Computed values

crystal, symmetry, case, functional, remark, result, experiment
La₃AlC₃, Pmma, -, r2SCAN+rVV10, -, density 5.24 g/cm³; energy above competing phases -9 meV/atom; cohesive energy 6.03 eV/atom; states at Fermi level 0.48 per eV per atom, -
ThHf2N3, P-3m1, -, r²SCAN, -, net moment 0.00 μB/atom, -
PdSn₇W₈O₃₂, C2, -, r²SCAN, -, shear modulus 42 GPa; Young's modulus 108 GPa, -
antimony tritelluride (Sb₂Te₃), C2/m, Br interstitial defect, a hydrogen-like model (on r2SCAN+rVV10's band mass), a hydrogen-like estimate, "defect's acceptor level, above the valence-band top 0.00 eV; defect's deepest level, from the nearer band edge 0.00 eV", -
LaRhPt₂, R3̄m, -, r²SCAN, -, volume 18.9 Å³/atom, -
Cd2Si2AsP3, C2, -, HSE06, -, computed least direct gap 1.91 eV, -
Pt₃Te₂, Cmcm, -, r²SCAN, -, volume 20.3 Å³/atom, -
TiIr (131) surface, Cmmm, -, r²SCAN, -, surface energy 2.29 J/m2, -
PaZr₂ (061) surface, Cmcm, -, r2SCAN+rVV10, -, surface energy 1.91 J/m2, -
Fe15Ir, Pm-3m, -, r²SCAN, -, volume 12.0 Å³/atom, -
Li₃Mn₃Ti₂O₁₀, C2/m, -, r2SCAN+U, -, density 3.89 g/cm³; energy above competing phases 66 meV/atom, -
Ca₄Au₃Bi, I4/mmm, -, r2SCAN+rVV10, -, density 8.04 g/cm³; energy above competing phases 58 meV/atom; cohesive energy 3.69 eV/atom; states at Fermi level 0.41 per eV per atom, -
BaCr₂O₄, Pmmn, -, HSE06, -, computed least direct gap 4.10 eV, -
Cu₈Ge (110) surface, I4/mmm, -, GGA-PBEsol, -, surface energy 1.59 J/m2, -
lithium calcium germanate (Li₂CaGeO₄), I4̄2m, -, r²SCAN, -, density 3.66 g/cm³; energy above competing phases -15 meV/atom; cohesive energy 5.01 eV/atom, -
Ag₁₆Sn₇TcSe₁₆S₈, Pm, -, r2SCAN+rVV10, -, computed band gap 0.21 eV, -
α-zinc pyrovanadate (011) surface, C2/c, -, r²SCAN, -, surface energy 0.56 J/m2, -
Li4Cr2Ti3V3O16, P1, -, r2SCAN+U, -, density 3.94 g/cm³; energy above competing phases 4 meV/atom, -
BaThTe4, C2/m, -, r2SCAN+rVV10, -, density 6.89 g/cm³; energy above competing phases 9 meV/atom; cohesive energy 4.58 eV/atom; states at Fermi level 0.09 per eV per atom, -
brannerite-type thorium titanate, -, substitutional F impurity at the O site, "the study of a defect (r2SCAN, against HSE06's band edges, with one trapped carrier's self-interaction removed)", -, "defect's formation energy in mid-gap, under the growth that favours it -1.32 eV", -
La₂GaSb₄, P4̄m2, -, r2SCAN+rVV10, -, density 6.82 g/cm³; energy above competing phases 33 meV/atom; cohesive energy 4.15 eV/atom; states at Fermi level 0.27 per eV per atom, -
La₂Pd₅Ga₃, P4̄m2, -, r²SCAN, -, volume 19.4 Å³/atom, -
ditungsten pentoxide (W₂O₅), P2/m, -, r2SCAN+U+rVV10, -, largest atomic moment 0.65 μB; magnetisation 0.00 T; size of the spin polarisation at Fermi level 0.00 %; lead of parallel spins over the best other order -12 meV per magnetic atom, -
Mg₄CdTe₅, P3m1, neutral missing Cd atom, r2SCAN+rVV10, -, change of the net moment by a vacancy 1.62 μB, -
iron tetrapolyvanadate (Fe₂V₄O₁₃), P2₁/c, -, r2SCAN+U, -, volume 14.8 Å³/atom, "volume 14.63 Å³/atom (153 K, diffraction)"
chalcopyrite CuBS₂, -, -, GGA-PBEsol, -, energy of formation -0.42 eV/atom, -
Th3AsN3, R-3, "neutral N vacancy, N-rich", r²SCAN, -, defect formation energy 2.65 eV, -
manganochromite (manganese(II) chromite), -, -, HSE06, -, computed band gap 3.93 eV, "band gap 2.5 eV (single crystal, 10 K, optical conductivity onset from reflectivity)"
pyrochlore lanthanum stannate, -, -, r²SCAN, -, energy of formation -2.82 eV/atom, formation enthalpy -2.912 eV/atom (drop solution calorimetry with the oxides' enthalpies)
Na₃Ba₃Au₂, P6̄2m, "neutral missing Na atom, Na-rich", r²SCAN, -, defect formation energy 0.16 eV, -
Hf₄InN₂, Cmcm, "neutral missing N atom, N-rich", r²SCAN, -, defect formation energy 4.00 eV, -
SrCoSi (001) surface, P4/nmm, -, "RPA, on RPBE's structures", -, adsorption energy of CO in the RPA -1.17 eV, -